Calculated properties

Within GGA-PBEsol, MgV2O5 in Cmcm (pressurized to 9 GPa) (remark: doubtful) is found to have an electron effective mass m* of 1.32 m_e.

Zr5FeZn4 in P4/mmm was studied in GGA-PBEsol, where its mean atomic volume equals 17.4 A^3/atom.

Within PET-OMat-S (machine-learned potential), C40 TiSi2 in P6222 (+1.5% uniaxial strain along [1-100]) is found to have a strain energy Es of 2.351 meV atom⁻¹ and a uniaxial stress (+ tensile, − compressive) of 3.515 GPa.

Within v2-sregTM, Ti3SbTe6 in R-3 is found to have a density of states within about 0.2 eV of the Fermi energy of 0.792 states/eV per atom.

Sc4AsS4 in C2/m was studied in r²SCAN, where its density of states within about 0.2 eV of the Fermi energy equals 0.260 states/eV per atom.

WPd8 in I4/mmm was studied in mTASK, where its density of states within about 0.2 eV of the Fermi energy equals 0.639 states/eV per atom.

Hf5AlRh4 in P4/mmm was studied in optB88-vdW, where its density of states within about 0.2 eV of the Fermi energy equals 0.806 states/eV per atom.

Within optB88-vdW, tungsten digermanide (WGe2) in I4/mmm ((110)-plane biaxial strain: +2.4%) is found to have a density of states within about 0.2 eV of the Fermi energy of 0.369 states/eV per atom, an avg. Fermi velocity vF of 4.516 10⁵ m/s, a strain energy Es of 19.48 meV atom⁻¹ and an average in-plane normal stress (+ tensile, − compressive) of 7.495 GPa.

Within PET-OMAD-S (machine-learned potential), MgCdZnSnS4 in I-4 is found to have a second-order elastic constant C11 of 75.38 GPa, a second-order elastic constant C12 of 56.96 GPa, a second-order elastic constant C13 of 49.27 GPa, a second-order elastic constant C33 of 51.55 GPa and a second-order elastic constant C44 of -4.49 GPa.

Sr2NiWO6 in I4/m (-1% uniaxial strain along [001]) was studied in GGA-PBEsol, where its largest atomic spin magnetic moment equals 1.565 μB, its strain energy Es equals 0.762 meV atom⁻¹ and its uniaxial stress (+ tensile, − compressive) equals -1.881 GPa. Experiment gives Sr2NiWO6 (I4/m) an ordered moment of 1.9 μB (for Ni, give or take 0.2, at 1.5 K, by neutron diffraction, on a powder).

Within r²SCAN+D3(BJ), W2MoS4Te2 in Cm (+1% [010] uniaxial strain) is found to have an a of 16.97 Å, a lattice parameter b of 3.321 Å, a length of lattice vector c of 6.806 Å, a mass per unit volume of 7.624 g/cm³, an avg. NN distance rNN of 2.471 Å and a shortest bond length from Te to its first coordination sphere of 2.697 Å.

Within LDA, C20H10N2 in P-1 (pressurized to 4 GPa) is found to have a mean atomic volume of 8.0 A^3/atom. When C20H10N2 (P-1) at ambient pressure is measured, the volume is 10.24 Å³/atom (100 K, diffraction).

TaAg5Zn4 in P4/mmm was studied in r²SCAN-L, where its mean atomic volume equals 16.3 A^3/atom.

Within GGA-PBEsol, La2Ni2SnSiAs2 in P4mm is found to have a mean atomic volume of 20.8 A^3/atom.

CrPtAl in P63/mmc was studied in AM05+SOC (remark: not the ground state), where its net magnetization equals 1.08 μB per atom.

Within GGA-PBEsol, FeO2Br in C2/m (in the unit cell of FeO2I) is found to have a net magnetization of 0.00 μB per atom.

Within WC, a 2D sheet of WMoS3Se (uniaxial strain of +2% in the sheet plane, transverse to the shortest primitive vector) (remark: doubtful) is found to have an E_vac − E_VBM of 5.88 eV.

LiGaSnSe4 in I-4 was studied in MACE-MPA-0 (machine-learned potential), where its wavenumber of the lowest-lying optical phonon at the Brillouin zone centre (negative if imaginary) equals 61.61 cm⁻¹.

Within r²SCAN, germanium dioxide (GeO2) in P21/c is found to have a theoretical direct band gap of 4.367 eV. Experimentally, GeO2 (rutile, P42/mnm) has a band gap of 4.68 eV.

Ag2Cu2CrTe4 in C2/m (on the lattice of Na2Cu2CrTe4) was studied in r²SCAN, where its density of states within about 0.2 eV of the Fermi energy equals 0.304 states/eV per atom, its spin polarization P close to the Fermi level equals 11.18 % and its largest atomic spin magnetic moment equals 3.410 μB.

Within HSE03, FeCoPd6 in P4/mmm ((001) biaxial strain, ε∥ = -2.25%, ε⊥ = 0) is found to have a density of states within about 0.2 eV of the Fermi energy of 0.470 states/eV per atom, a spin polarization P close to the Fermi level of -54.70 % and a largest atomic spin magnetic moment of 3.759 μB.

RuIrNi3Al5 in P-1 (P-1 order with 33% unlike pairs) was studied in GGA-PBEsol, where its enthalpy of formation equals -0.56 eV per atom.

Within r²SCAN, LaCoAs in I41md (remark: doubtful: a missing or small moment may come from starting with too little spin, or none) is found to have a mass per unit volume of 7.433 g/cm³, an avg. NN distance rNN of 2.601 Å, an a of 4.161 Å, a length of lattice vector c of 14.08 Å and a mean bond length between the Co site and its 3 nearest neighbours of 2.375 Å.

Within GGA-PBEsol, CdHg2ZnS4 in Ama2 is found to have an enthalpy of formation of -0.42 eV per atom.

ZnAl2B6 in P63/mmc was studied in GGA-PBEsol, where its mean atomic volume equals 8.6 A^3/atom.

Within r²SCAN, ordered Ta1.5Nb0.5Ru in P1 is found to have a mass per unit volume of 14.05 g/cm³ and an avg. NN distance rNN of 2.732 Å.

Zr8In4Zn3Ga in I4/mmm was studied in GGA-PBEsol, where its mean atomic volume equals 19.5 A^3/atom.

Y6PbGe3Si4 in P1 was studied in GGA-PBEsol, where its theoretical band gap equals 0.00 eV.

Within PET-OMat-S (machine-learned potential), ordered Ge0.125Si0.875 in R-3m is found to have an enthalpy of formation of 0.01 eV per atom.

Within MACE-MPA-0 (machine-learned potential), Ba5Bi2OTe in P4/mmm (remark: without LO-TO splitting) is found to have a highest optical phonon frequency at Γ of 155 cm⁻¹.

Sr3Ga3Si2SbO14 in P321 (in the unit cell of Ba3Ga3Si2SbO14) was studied in r²SCAN0, where its strong optical absorption onset E_onset at 10 μm⁻¹ equals 6.843 eV, its reflectance at 589 nm equals 6.124 %, its real part of the complex refractive index at 589 nm equals 1.658, its optical extinction coefficient at a wavelength of 589 nm equals 0.000, its real part of the complex refractive index at 193 nm equals 1.934 and its optical extinction coefficient at a wavelength of 193 nm equals 0.038.

Within r²SCAN+D3(BJ), C5H8NO3PS in P21/c (pressurized to 4.5 GPa) is found to have a largest O–ligand distance in the first coordination shell of 1.587 Å and a relative change in volume ΔV/V0 of -14.19 %.